First-principles data

1. InI (P63/mmc), in the LaI lattice: DFT (LDA) near-Fermi-level density of states (DOS, window half-width ≈ 0.2 eV) 0.183 states/eV per atom, average vF 6.373 10⁵ m/s
2. AuAg2Sn (P3m1): DFT (LDA) near-Fermi-level density of states (DOS, window half-width ≈ 0.2 eV) 0.271 states/eV per atom
3. A15 V3Co: DFT-PBE (remark: doubtful) near-Fermi-level density of states (DOS, window half-width ≈ 0.2 eV) 0.736 states/eV per atom
4. AgCuAl2 (Pmm2): DFT-PBEsol near-Fermi-level density of states (DOS, window half-width ≈ 0.2 eV) 0.246 states/eV per atom, average vF 8.458 10⁵ m/s, GH 40.58 GPa, modulus of elasticity (Hill average) 108.8 GPa, directionally averaged bare plasma frequency 6.109 eV, bulk resistivity × MFP, directional mean 13.47 10⁻¹⁶ Ω m²
5. rock-salt HfN (Fm-3m): DFT-r2SCAN near-Fermi-level density of states (DOS, window half-width ≈ 0.2 eV) 0.298 states/eV per atom, average vF 11.13 10⁵ m/s, directionally averaged bare plasma frequency 9.350 eV, bulk resistivity × MFP, directional mean 6.514 10⁻¹⁶ Ω m² [measured: HfN (Fm-3m): plasma energy 8.01 eV (film, 295 K, Drude-Lorentz fit to published optical spectra)]
6. TiP-type ZrAs: DFT-PBE near-Fermi-level density of states (DOS, window half-width ≈ 0.2 eV) 0.328 states/eV per atom
7. B2 MgY (Pm-3m): DFT-PBE near-Fermi-level density of states (DOS, window half-width ≈ 0.2 eV) 1.235 states/eV per atom, average vF 2.936 10⁵ m/s
8. AgCuTi2 (P3m1): DFT-PBE near-Fermi-level density of states (DOS, window half-width ≈ 0.2 eV) 0.845 states/eV per atom, average vF 1.972 10⁵ m/s
9. NiWMoAl (F-43m), on the lattice of TiWMoAl: DFT-PBE near-Fermi-level density of states (DOS, window half-width ≈ 0.2 eV) 0.872 states/eV per atom, average vF 2.952 10⁵ m/s, maximum spin magnetic moment on a single atom 0.000 μ_B
10. Heusler LiNi2Sn: WC near-Fermi-level density of states (DOS, window half-width ≈ 0.2 eV) 0.609 states/eV per atom, average vF 5.345 10⁵ m/s
11. AuZn (Pm-3m), in the CuZn lattice: DFT (LDA) near-Fermi-level density of states (DOS, window half-width ≈ 0.2 eV) 0.196 states/eV per atom, average vF 16.06 10⁵ m/s
12. CaGa (Cmcm), in the CaSi lattice: DFT-PBEsol near-Fermi-level density of states (DOS, window half-width ≈ 0.2 eV) 0.694 states/eV per atom, average vF 3.950 10⁵ m/s, directionally averaged bare plasma frequency 4.080 eV, bulk resistivity × MFP, directional mean 14.31 10⁻¹⁶ Ω m²
13. L12 ScIn3: DFT-PBEsol (remark: doubtful) near-Fermi-level density of states (DOS, window half-width ≈ 0.2 eV) 0.521 states/eV per atom, average vF 5.760 10⁵ m/s
14. AlB2-type YB2 (P6/mmm), biaxially strained by -1.2% in the (0001) plane: LDA (VWN) near-Fermi-level density of states (DOS, window half-width ≈ 0.2 eV) 0.341 states/eV per atom, average vF 5.967 10⁵ m/s
15. AlB2-type MgB2 (P6/mmm): DFT (LDA) near-Fermi-level density of states (DOS, window half-width ≈ 0.2 eV) 0.231 states/eV per atom, average vF 8.402 10⁵ m/s, directionally averaged bare plasma frequency 7.189 eV, Drude plasma frequency for light polarized in the basal plane 7.332 eV, Drude plasma frequency for light polarized along c 6.895 eV, bulk resistivity × MFP, directional mean 8.784 10⁻¹⁶ Ω m² [measured: plasma energy 6.3 eV (roughly, along c, from the spectral weight below 1.7 eV, at room temperature, by ellipsometry and reflectivity, on a single crystal), plasma energy 6.3 eV (in the basal plane, 295 K, ellipsometry and reflectivity)]
16. B2 CuZn, (111)-plane biaxial strain: +2%, cell clamped out of plane: DFT-PBEsol near-Fermi-level density of states (DOS, window half-width ≈ 0.2 eV) 0.250 states/eV per atom, average vF 13.27 10⁵ m/s, directionally averaged bare plasma frequency 9.649 eV, Drude plasma frequency for light polarized in the basal plane 9.640 eV, Drude plasma frequency for light polarized along c 9.669 eV, bulk resistivity × MFP, directional mean 7.145 10⁻¹⁶ Ω m²
17. hcp Mg: DFT-PBE near-Fermi-level density of states (DOS, window half-width ≈ 0.2 eV) 0.418 states/eV per atom, average vF 9.971 10⁵ m/s
18. bcc Nb, -3% [110] uniaxial strain, lateral dimensions fixed: DFT-PBEsol near-Fermi-level density of states (DOS, window half-width ≈ 0.2 eV) 1.428 states/eV per atom, average vF 5.874 10⁵ m/s, directionally averaged bare plasma frequency 9.692 eV, bulk resistivity × MFP, directional mean 3.716 10⁻¹⁶ Ω m², E_strained − E_unstrained 12.01 meV atom⁻¹, σ_uniaxial (tensile > 0) -7.285 GPa [measured: unstrained Nb (Im-3m): plasma energy 7.21 eV (from infrared Drude fit, optical), product of resistivity and mean free path 3.7 10⁻¹⁶ Ω m² (the empirical constant of Goodman and Kuhn)]
19. HfZrTi2N4 (P4/mmm): rVV10 near-Fermi-level density of states (DOS, window half-width ≈ 0.2 eV) 0.408 states/eV per atom
20. Hf2Al (I4/mcm): DFT-r2SCAN near-Fermi-level density of states (DOS, window half-width ≈ 0.2 eV) 0.897 states/eV per atom
21. NiAs-type IrSn (P63/mmc), -1.6% biaxial strain in the (0001) plane: optB88-vdW near-Fermi-level density of states (DOS, window half-width ≈ 0.2 eV) 0.408 states/eV per atom, average vF 7.701 10⁵ m/s, E_strained − E_unstrained 6.455 meV atom⁻¹, mean in-plane stress (negative in compression) -3.334 GPa
22. CaSi2 (I4/mmm): rev-vdW-DF2 near-Fermi-level density of states (DOS, window half-width ≈ 0.2 eV) 0.411 states/eV per atom, average vF 6.531 10⁵ m/s
23. MgNiAs (F-43m): DFT (LDA) near-Fermi-level density of states (DOS, window half-width ≈ 0.2 eV) 0.503 states/eV per atom, average vF 5.998 10⁵ m/s, GH 46.72 GPa, modulus of elasticity (Hill average) 123.0 GPa, elastic stiffness constant C11 172.9 GPa, elastic stiffness constant C12 81.12 GPa
24. AlB2-type TaB2 (P6/mmm), -3.6% uniaxial strain along [11-20], other dimensions held: DFT-r2SCAN near-Fermi-level density of states (DOS, window half-width ≈ 0.2 eV) 0.313 states/eV per atom, average vF 9.231 10⁵ m/s, directionally averaged bare plasma frequency 9.586 eV, bulk resistivity × MFP, directional mean 5.647 10⁻¹⁶ Ω m², E_strained − E_unstrained 25.09 meV atom⁻¹, σ_uniaxial (tensile > 0) -25.67 GPa
25. SnAs (I4mm): DFT-PBEsol near-Fermi-level density of states (DOS, window half-width ≈ 0.2 eV) 0.268 states/eV per atom, average vF 13.30 10⁵ m/s, directionally averaged bare plasma frequency 7.232 eV, Drude plasma frequency for light polarized in the basal plane 8.553 eV, Drude plasma frequency for light polarized along c 3.253 eV, bulk resistivity × MFP, directional mean 12.95 10⁻¹⁶ Ω m²
26. AgAu3 (P-3m1): AM05 near-Fermi-level density of states (DOS, window half-width ≈ 0.2 eV) 0.272 states/eV per atom, average vF 13.05 10⁵ m/s
27. Ba2N (R-3m), biaxially strained by +2.4% in the (0001) plane: DFT-r2SCAN near-Fermi-level density of states (DOS, window half-width ≈ 0.2 eV) 0.469 states/eV per atom, average vF 3.432 10⁵ m/s, directionally averaged bare plasma frequency 2.126 eV, Drude plasma frequency for light polarized in the basal plane 2.582 eV, Drude plasma frequency for light polarized along c 0.471 eV, bulk resistivity × MFP, directional mean 43.58 10⁻¹⁶ Ω m²
28. RhAgCu2 (P3m1): DFT-PBEsol near-Fermi-level density of states (DOS, window half-width ≈ 0.2 eV) 0.736 states/eV per atom, average vF 4.295 10⁵ m/s, GH 60.82 GPa, modulus of elasticity (Hill average) 163.7 GPa, elastic stiffness constant C11 285.6 GPa, elastic stiffness constant C12 151.8 GPa
29. IrPtNiAl3 (P4mm): WC near-Fermi-level density of states (DOS, window half-width ≈ 0.2 eV) 0.313 states/eV per atom
30. BaAu2 (P6/mmm): DFT (LDA) near-Fermi-level density of states (DOS, window half-width ≈ 0.2 eV) 0.335 states/eV per atom, average vF 6.090 10⁵ m/s
31. NbPt (P63/mmc), in the NbCu lattice: r2SCAN+SOC near-Fermi-level density of states (DOS, window half-width ≈ 0.2 eV) 0.885 states/eV per atom, average vF 3.623 10⁵ m/s
32. CaPd2Si2 (I4/mmm), in the CaNi2Si2 lattice: DFT (LDA) near-Fermi-level density of states (DOS, window half-width ≈ 0.2 eV) 0.527 states/eV per atom